With r²SCAN+U, we obtain for Mg5VO6 (space group C2/m) a mean atomic volume of 9.5 Å3/atom.
With DFT (r2SCAN), we obtain for W2Fe3Al2 (space group R3m) a mean atomic volume of 13.3 Å3/atom.
Calculations on Li2SiSeS2 (space group Cmc2_1) with DFT (r2SCAN) yield a mean atomic volume of 20.7 Å3/atom.
With DFT (r2SCAN), we obtain for Sc4Mg3Hf (space group P4/mmm) a mean atomic volume of 23.4 Å3/atom.
With DFT (r2SCAN), we obtain for MgZnSi2O6 orthopyroxene a mean atomic volume of 10.8 Å3/atom.
With DFT (r2SCAN), we obtain for Sc5NiTe2 (space group Pbam) a mean atomic volume of 22.0 Å3/atom.
When CsNO3 (P31) is measured, the volume is 17.70 Å³/atom (diffraction). With DFT (r2SCAN), we obtain for CsNO3 (cesium nitrate) (space group P3_1) a mean atomic volume of 17.6 Å3/atom.
With DFT (r2SCAN), we obtain for Y6GeS5 (space group C2/m) a mean atomic volume of 21.9 Å3/atom.